Computed values

Crystal	Symmetry	System	Method	Remark	Result	lab value
Nb2O3Se	P3m1	+1.5% biaxial strain in the (0001) plane	PBE+D3(BJ)	-	unit-cell parameter a 3.111 angstrom; unit-cell edge length c 10.37 angstrom; mass density 5.979 g/cc; average distance from each atom to its closest neighbor 2.185 angstrom; d_min(O–first shell) 2.061 angstrom; largest O–ligand distance in the first coordination shell 2.318 angstrom	-
orthorhombic In₂GaAs₂Sb	Imm2	+1.5% equibiaxial strain in (001)	MACE-MPA-0 (machine-learned potential)	-	atomic volume 30.1 A^3/atom	-
TaW4Nb3	Cmmm	-	DFT (PBE)	-	near-Fermi-level density of states (DOS, window half-width ≈ 0.2 eV) 0.700 states/eV per atom	-
monoclinic Li₂V₃InO₈	C2/m	-	PBE+U	-	maximum site-projected spin moment 1.850 μB	-
tetragonal Y₂AsPO₈	I-42d	-	DFT (PBEsol)	-	atomic volume 26.2 A^3/atom	-
Hf2Ti2CN3	Cm	+1.6% biaxial strain in the (001) plane	DFT (r2SCAN)	-	near-Fermi-level density of states (DOS, window half-width ≈ 0.2 eV) 0.356 states/eV per atom; E(ε) − E(0) 9.402 meV per atom; average in-plane normal stress (+ tensile, − compressive) 8.665 GPa	-
GeSnO4	Cmmm	-	DFT (PBEsol)	-	lowest zone-center optical phonon frequency (negative if imaginary) 116.2 1/cm	-
GeSi11	P3m1	-	LAK	doubtful: it includes the strain energy of another functional's geometry	formation energy 0.03 eV per atom	-
cubic LiZn	Pm-3m	-	DFT (PBEsol)	-	atomic volume 14.0 A^3/atom	LiZn (Fd-3m): volume = 15.14 Å³/atom (diffraction)
zinc blende CdS	-	-	HSE06@PBE	-	calculated direct band gap 1.986 eV	band gap = 2.42 eV (sphalerite, 298 K)
orthorhombic BaTiO₃	Amm2	(001) plane strained biaxially by +2.4%, remaining dimensions unchanged	DFT (PBEsol)	without LO-TO splitting	ω_max(Γ) 520 1/cm	unstrained BaTiO3 (Amm2): highest zone-centre phonon = 532 cm⁻¹ (Raman scattering)
tetragonal LiBiPb₂O₆	P4/mmm	-	DFT (r2SCAN)	-	formation energy -0.90 eV per atom	-
monoclinic SnGeSeTe	Pm	-	rev-vdW-DF2	-	atomic volume 27.8 A^3/atom	-
tetragonal Sr₂ZrTiO₆	I4/m	under uniaxial strain of -1% in the [001] direction	HSE03	-	calculated bandgap energy 3.92 eV	-
GaAl3N4	Pm	-1% biaxial strain in the (010) plane	DFT (LDA)	-	electron effective mass m* 0.30 m_e	-
Gd2Sn2O7	Fd-3m	-	rigid-ion Morse (force field)	-	atomic volume 13.4 A^3/atom	-
monoclinic K₂BiSbTe₄	C2/m	-	DFT (PBEsol)	-	calculated bandgap energy 0.82 eV	-
rhombohedral Na₂SnTeO₆	R-3	-	DFT (PBEsol)	-	VRH shear modulus G 71.29 GPa; E_VRH 182.8 GPa; elastic stiffness constant C11 261.5 GPa; elastic stiffness constant C12 91.11 GPa; elastic stiffness constant C13 82.49 GPa	-
orthorhombic TaTiSiGe	Pmm2	-	DFT (r2SCAN)	doubtful: it includes the strain energy of another functional's geometry	formation energy -0.33 eV per atom	-
monoclinic Pd₃PtGe₂Si₂	Pm	-	SevenNet-0 (machine-learned potential)	-	atomic volume 15.9 A^3/atom	-
HfTiIr2Si4	Pm	-3% uniaxial strain along [010]	DFT (r2SCAN)	-	near-Fermi-level density of states (DOS, window half-width ≈ 0.2 eV) 0.501 states/eV per atom; E(ε) − E(0) 6.242 meV per atom; uniaxial stress (tension positive) -4.380 GPa	-
trigonal ordered Si₀.₅Ge₀.₂₅Sn₀.₂₅	P3m1	at 2 gigapascals	DFT (PBE)	-	unit-cell parameter a 4.070 angstrom; unit-cell edge length c 6.727 angstrom; mass density 4.260 g/cc; average distance from each atom to its closest neighbor 2.429 angstrom; d_min(Si–first shell) 2.355 angstrom; largest Si–ligand distance in the first coordination shell 2.542 angstrom	-
BAs	P-6m2	-	rev-vdW-DF2	-	calculated direct band gap 0.668 eV	BAs (zinc blende, F-43m): smallest direct gap = 4.12 eV (300 K, spectroscopic ellipsometry)
rhombohedral PbZn₄Se₅	R3m	-	DFT (PBEsol)	-	directional harmonic mean hole mass ⟨1/m_h*⟩⁻¹ 0.421 m_e	-
monoclinic Cd₄SeSTe₂	Pm	+2.4% equibiaxial strain in (001)	DFT (PBEsol)	-	E(ε) − E(0) 6.387 meV per atom; average in-plane normal stress (+ tensile, − compressive) 1.525 GPa	-
In4TeSe2S	P3m1	-	PBE+D3	-	formation energy -0.52 eV per atom	-
tetrataenite (NiFe)	-	at 9 gigapascals	DFT (PBE)	-	atomic volume 10.9 A^3/atom	NiFe (P4/mmm) at ambient pressure: volume = 11.49 Å³/atom (diffraction)
rhombohedral PbCdS₂	R3m	-	PET-OMat-S (machine-learned potential)	-	formation energy -0.48 eV per atom	-
tetragonal WSi2	I4/mmm	-2.4% biaxial strain in the (001) plane	DFT (PBE)	-	lowest zone-center optical phonon frequency (negative if imaginary) 285.1 1/cm	-
CdI2-type FeBr₂	-	under uniaxial strain of +0.5% in the [11-20] direction	rev-vdW-DF2	-	calculated bandgap energy 0.00 eV	-
trigonal Zr₄Nb₂CN₅	P-3m1	-	MACE-MPA-0 (machine-learned potential)	without LO-TO splitting	ω_max(Γ) 652 1/cm	-
Ca2Mg4PBi3	P3m1	-	DFT (r2SCAN)	-	directional harmonic mean hole mass ⟨1/m_h*⟩⁻¹ 0.198 m_e	-